{"compound": "Br3I3K2S", "space_group": "#42", "method": "r2SCAN", "V/N [Å^3/atom]": 35}
{"compound": "CaAgAl4Ge2", "space_group": "R-3m", "method": "r2SCAN", "V/N [Å^3/atom]": 20}
{"compound": "Cd3S2Se4Zn3", "space_group": "#6", "system": "(001) plane strained biaxially by +0.8%", "method": "PBEsol", "V/N [Å^3/atom]": 24}
{"compound": "MgMnO6Te", "space_group": "#149", "system": "P = 4 GPa", "method": "LDA", "remark": "not the ground state", "V/N [Å^3/atom]": 10}
{"compound": "AgCNO", "space_group": "#11", "system": "P = 3 GPa", "method": "r2SCAN+D3(BJ)", "V/N [Å^3/atom]": 13, "measured": "AgCNO (P21/m) at ambient pressure: volume 14.89 Å³/atom (diffraction)"}
{"compound": "Br2Cl4SeTl2", "space_group": "#139", "system": "(001) plane strained biaxially by -3%", "method": "PET-OMat-S (machine-learned potential)", "V/N [Å^3/atom]": 30}
{"compound": "TiTaMoCo", "space_group": "F-43m", "method": "HSE06", "V/N [Å^3/atom]": 15}
{"compound": "InTaO4 (indium orthotantalate)", "space_group": "#63", "system": "(001) plane strained biaxially by -1.6%", "method": "PBEsol", "V/N [Å^3/atom]": 14, "measured": "unstrained InTaO4 (P2/c): volume 11.98 Å³/atom (diffraction)"}